DFT results

We ran r2SCAN+rVV10 on LaCuP (space group P-6m2, hexagonal) and found that its ρ_calc is 6.50 g cm⁻³, its decomposition energy ΔE_d (compound minus competing phases) is 90 meV per atom, its E_coh per atom is 5.09 eV/atom and its DOS at E_F is 0.65 per eV per atom. When YMgHgIn (space group F-43m) is calculated with phonons alone in r2SCAN, at 300 K, the mean free path of conduction electrons at 300 K with the r2SCAN meta-GGA is 9.7 nm. We ran r2SCAN on Lu2WO3F6 (space group P3c1, trigonal) and found that its formation energy is -3.62 eV/atom. We ran r2SCAN on InAlSiO4 (space group Pna21, orthorhombic) and found that its V/N is 15.2 Å3/atom. When Y2Pt3 (space group Immm, orthorhombic) is calculated with r2SCAN, the ρ_calc is 12.26 g cm⁻³ and the DOS at E_F is 0.503 per eV per atom. When Pb2MgTeO6 (space group Fm-3m, cubic) is calculated with r2SCAN, the electronic dielectric permittivity ε_el (r2SCAN meta-GGA) is 5.12. When CaBi2Br2 (space group P-3m1, trigonal) is calculated with r2SCAN+rVV10, the DOS effective mass of electrons m_de is 0.11 mₑ, the smallest principal value of the conduction-band effective mass tensor is 0.06 mₑ, the electron effective mass in the heaviest direction is 0.39 mₑ, the energy separation to the next conduction band at the CBM is 1.52 eV, the hole density-of-states effective mass is 1.43 mₑ and the m_h* along the lightest direction is 0.25 mₑ. When ilmenite-type ZnSnO3 is calculated with HSE06, the calculated band gap is 3.36 eV. In experiments on it, the band gap is 3.7 eV (powder, optical absorption). When cubic perovskite RbGeBr3 (temperature: 300) is calculated with PET-OMAD, anharmonic (SCPH), at 300 K (on a structure that the potential relaxed and DFT didn't), the V(300 K) from SCPH with an ML potential is 33.38 Å3/atom. In the lab, RbGeBr3 (Pna21) shows a volume of 34.80 Å³/atom (diffraction). We ran r2SCAN on Ca3Rh2O6 (space group C2/m, monoclinic) and found that its formation energy is -2.15 eV/atom. We ran r2SCAN, of the electrons alone, at long wavelengths on ordered TlBr0.5Cl0.5 (space group Fm-3m, cubic) and found that its n_max − n_min is 0.000 and its RI is 2.324. When SmRhP (space group I41md, tetragonal) is calculated with r2SCAN, the V/N is 19.2 Å3/atom. When ScHfN2 (space group I41/amd, tetragonal) is calculated with r2SCAN, for the best-conducting or the mean polarisation, the lowest plasmon resonance energy (max-conductivity or avg. polarization) is 2.53 eV. We ran r2SCAN on Sr2CuAsF2 (space group P63/mmc, hexagonal) and found that its total magnetic moment per atom is 0.00 μB/atom. We ran r2SCAN+rVV10 on Li3Pa7P6S10 (space group P1) and found that its calculated smallest direct band-gap energy E_g,dir is 0.86 eV. When KGaS2 (space group R-3m, rhombohedral) is calculated with r2SCAN (remark: without LO-TO splitting), the highest-frequency Γ mode without LO–TO splitting is 319 cm⁻¹. When Ta2Ir3ZnSb3 (space group Imm2, orthorhombic) is calculated with HSE06, the total magnetic moment per atom is 0.00 μB/atom. We ran vdW-DF3-opt2 on LiW2N4H3 (space group R3m, rhombohedral) and found that its ρ_calc is 8.64 g cm⁻³. We ran the Bethe-Salpeter equation (on r2SCAN's bands) on HgUO4 (space group R-3m, rhombohedral) and found that its E_b^BSE (lowest singlet exciton) is 0.342 eV, its first bright exciton energy above S_1 is 27 meV, its total oscillator strength per unit volume of the lowest-energy bright exciton is 5.32 per nm³, its f_osc (first bright exciton, optimal polarization) is 8.0 per nm³ and its exciton singlet–triplet splitting is 128.3 meV. When Ra2SrBr6 (space group I4/mmm, tetragonal) is calculated with r2SCAN+rVV10 (remark: without LO-TO splitting), the highest-frequency Γ mode without LO–TO splitting is 137 cm⁻¹. We ran r2SCAN+rVV10 on LiYS2 (space group R-3m, rhombohedral) and found that its calculated band gap is 2.28 eV. When glaserite-type K3ScV2O8 is calculated with r2SCAN, the optical dielectric constant is 3.36, the lowest zone-center optical phonon frequency is 50 cm⁻¹ and the top of the phonon spectrum at Γ with the LO–TO correction applied is 1011 cm⁻¹. We ran r2SCAN+rVV10 on ordered Sc0.5Al0.5N (space group R3m, rhombohedral) and found that its total magnetic moment per atom is 0.00 μB/atom. When La3GaN (space group R-3c, rhombohedral) is calculated with phonons alone in r2SCAN, at 300 K, the mean free path of conduction electrons at 300 K with the r2SCAN meta-GGA is 3.8 nm.